Simulation summary

NbSn<sub>2</sub>S<sub>3</sub>Se<sub>3</sub> (R3), at a pressure of 6 GPa / rev-vdW-DF2 (remark: doubtful: the average over energy may be far from the value at the Fermi level itself, and can even change the other way) / average DOS within approximately ±0.2 eV of the Fermi level 0.259 states/eV per atom
alpha-ThSi2-type LaSi2 (I41/amd) / PBEsol+SOC / average DOS within approximately ±0.2 eV of the Fermi level 0.511 states/eV per atom
FeSnAl (I4mm) / DFT (PBEsol) / average DOS within approximately ±0.2 eV of the Fermi level 0.209 states/eV per atom / average electron speed at the Fermi level 5.478 10⁵ m/s / near-E<sub>F</sub> spin polarization 78.92 % / highest spin moment of any atom 1.159 μB
Ta<sub>2</sub>W<sub>3</sub>Ti<sub>2</sub> (R-3m) / SCAN / average DOS within approximately ±0.2 eV of the Fermi level 1.071 states/eV per atom
Ti<sub>2</sub>MoS<sub>4</sub>Se<sub>2</sub> (Cm) / rev-vdW-DF2 / average DOS within approximately ±0.2 eV of the Fermi level 0.543 states/eV per atom
WIr3Co2 (C2/m), -0.75% uniaxial strain along [001] / DFT (PBEsol) / average DOS within approximately ±0.2 eV of the Fermi level 1.148 states/eV per atom / near-E<sub>F</sub> spin polarization -21.75 % / highest spin moment of any atom 1.049 μB / strain-induced change in total energy 0.722 meV/atom / applied uniaxial stress (σ > 0 for tension) -2.184 GPa
LuInSn<sub>2</sub> (P4/nmm), applied [110]–[001] shear of +3% / r2SCAN+SOC / average DOS within approximately ±0.2 eV of the Fermi level 0.408 states/eV per atom / strain-induced change in total energy 1.145 meV/atom / shear stress τ 0.405 GPa
Zr<sub>2</sub>Co<sub>2</sub>Cu (Immm) / DFT (r2SCAN) (remark: doubtful: the average over energy may be far from the value at the Fermi level itself, and can even change the other way) / average DOS within approximately ±0.2 eV of the Fermi level 0.849 states/eV per atom
CoPt (P4/nmm) / HISS / average DOS within approximately ±0.2 eV of the Fermi level 0.555 states/eV per atom / near-E<sub>F</sub> spin polarization -60.16 % / highest spin moment of any atom 2.139 μB; vs expt.: CoPt (P4/mmm): ordered moment = 1.7 μB (for Co, on a powder)
TaRu<sub>5</sub>Al<sub>4</sub> (P4/mmm) / DFT (PBEsol) / average DOS within approximately ±0.2 eV of the Fermi level 0.598 states/eV per atom
TaCr<sub>2</sub>C<sub>2</sub> (R-3m) / r2SCAN+rVV10 / average DOS within approximately ±0.2 eV of the Fermi level 0.924 states/eV per atom
Au<sub>2</sub>CdTe<sub>2</sub> (P2<sub>1</sub>/m) / OFR2 / average DOS within approximately ±0.2 eV of the Fermi level 0.404 states/eV per atom
PdSn4 (Ccce), +2% uniaxial strain along [100] / MS1 (remark: doubtful) / average DOS within approximately ±0.2 eV of the Fermi level 0.388 states/eV per atom
Al<sub>5</sub>NAs<sub>2</sub>Bi<sub>2</sub> (R3m) / rev-vdW-DF2 / average DOS within approximately ±0.2 eV of the Fermi level 0.181 states/eV per atom
PtNi<sub>2</sub>Ga (I-4m2) / MS2 / average DOS within approximately ±0.2 eV of the Fermi level 1.326 states/eV per atom / average electron speed at the Fermi level 2.136 10⁵ m/s
Mo<sub>3</sub>Sb (Pm-3n) / hybrid DFT (HSE06) / average DOS within approximately ±0.2 eV of the Fermi level 0.394 states/eV per atom
Zr<sub>3</sub>Ta<sub>2</sub>AlC<sub>2</sub> (P3m1) / DFT-LDA / average DOS within approximately ±0.2 eV of the Fermi level 0.662 states/eV per atom
Cr<sub>5</sub>Fe<sub>3</sub> (Cmmm) / DFT (r2SCAN) (remark: doubtful) / average DOS within approximately ±0.2 eV of the Fermi level 0.588 states/eV per atom / near-E<sub>F</sub> spin polarization 38.29 % / shear modulus (VRH average) 96.62 GPa / isotropic Young's modulus in the Voigt–Reuss–Hill (VRH) scheme 224.1 GPa / highest spin moment of any atom 2.863 μB / Poisson's ratio ν<sub>H</sub> in the Hill approximation 0.160
Ti<sub>3</sub>Mg<sub>5</sub> (Pmmm) / AM05 / average DOS within approximately ±0.2 eV of the Fermi level 1.042 states/eV per atom / near-E<sub>F</sub> spin polarization -11.72 % / highest spin moment of any atom 0.433 μB
Mo<sub>4</sub>WAl (C2/m), biaxially strained by -1% in the (001) plane / HSEsol+SOC / average DOS within approximately ±0.2 eV of the Fermi level 0.399 states/eV per atom
Rh<sub>2</sub>Pt<sub>2</sub>Cu<sub>3</sub> (C2/m), using the Co<sub>2</sub>Pt<sub>2</sub>Cu<sub>3</sub> cell parameters / vdW-DF / average DOS within approximately ±0.2 eV of the Fermi level 0.995 states/eV per atom
Ce<sub>2</sub>CuRuSi<sub>2</sub> (P-4m2), +1.5% (001) biaxial strain, out-of-plane dimension fixed / DFT (PBEsol) (remark: doubtful) / average DOS within approximately ±0.2 eV of the Fermi level 2.463 states/eV per atom
MgLa<sub>2</sub>NiIn (P4/mmm) / HSE12s / average DOS within approximately ±0.2 eV of the Fermi level 0.635 states/eV per atom
Hf<sub>8</sub>Ta (I4/mmm) / DFT (PBEsol) / average DOS within approximately ±0.2 eV of the Fermi level 1.425 states/eV per atom
Hf<sub>3</sub>GaC (Pm-3m) / TPSS / average DOS within approximately ±0.2 eV of the Fermi level 0.456 states/eV per atom
RhAl<sub>5</sub> (P-3m1) / WC / average DOS within approximately ±0.2 eV of the Fermi level 0.455 states/eV per atom
ZrNi<sub>2</sub>Si<sub>2</sub> (I4/mmm), biaxially strained by -1% in the (100) plane / HSE12 / average DOS within approximately ±0.2 eV of the Fermi level 0.310 states/eV per atom / strain-induced change in total energy 2.770 meV/atom / avg. in-plane stress (+ = tension) -3.368 GPa
Ni<sub>4</sub>In<sub>3</sub>Sn<sub>2</sub>Sb (P3m1), using the Pd<sub>4</sub>In<sub>3</sub>Sn<sub>2</sub>Sb cell parameters / vdW-DF-C09 / average DOS within approximately ±0.2 eV of the Fermi level 0.471 states/eV per atom
L12 Mn3Ge (Pm-3m), +0.8% biaxial strain in the (111) plane / DFT (PBEsol) / average DOS within approximately ±0.2 eV of the Fermi level 1.148 states/eV per atom / average electron speed at the Fermi level 1.840 10⁵ m/s / near-E<sub>F</sub> spin polarization 60.03 % / highest spin moment of any atom 1.687 μB / strain-induced change in total energy 1.855 meV/atom / avg. in-plane stress (+ = tension) 3.352 GPa; vs expt.: unstrained Mn3Ge (Pm-3m): ordered moment = 0.87 μB (powder, for Mn, saturation magnetisation per Mn)
InB<sub>3</sub>P<sub>3</sub>As (Cm) / DFT (PBEsol) / average DOS within approximately ±0.2 eV of the Fermi level 0.065 states/eV per atom
YPd (Cmcm) / AM05 / average DOS within approximately ±0.2 eV of the Fermi level 0.664 states/eV per atom / average electron speed at the Fermi level 4.806 10⁵ m/s
Sr2WTiO6 (C2/m) / r2SCAN-L / average DOS within approximately ±0.2 eV of the Fermi level 0.289 states/eV per atom